Compound & Space group & Functional & Average volume per atom [Å3/atom] & expt. \\
\hline
VAsO5 & C2 & r²SCAN & 14.8 & VAsO5 (P21/c): volume 11.92 Å³/atom (298 K, diffraction) \\
Sc3Se5 & C2/m & r2SCAN+rVV10 & 24.0 & - \\
Al2HfSe5 & Pnma & r2SCAN+rVV10 & 25.8 & - \\
AsTeCl & R3m & r2SCAN+rVV10 & 27.1 & - \\
Nb3C & C2/m & r²SCAN & 15.2 & - \\
SbTe3 & Im-3m & r2SCAN+rVV10 & 31.4 & - \\
SrCr2Te4 & Imma & r2SCAN+rVV10 & 29.6 & - \\
Fe4CoB3 & Fmm2 & r²SCAN & 8.9 & - \\
LaNiB & P213 & r²SCAN & 16.1 & - \\
FrMoO3F & Cmm2 & r2SCAN+rVV10 & 16.9 & - \\
Cr2FeP3 & Pnma & r²SCAN & 12.9 & - \\
Bi2GeSe5 & P21/c & r²SCAN & 31.1 & - \\
CoPt3 & P63/mmc & r²SCAN & 14.5 & CoPt3 (Pm-3m): volume 14.06 Å³/atom (diffraction) \\
MnP & P63/mmc & r²SCAN & 14.6 & MnP (Pnma): volume 12.34 Å³/atom (diffraction) \\
W2SiO6 & R3m & r²SCAN & 13.2 & - \\
V2RuAg & P4/nmm & r²SCAN & 14.3 & - \\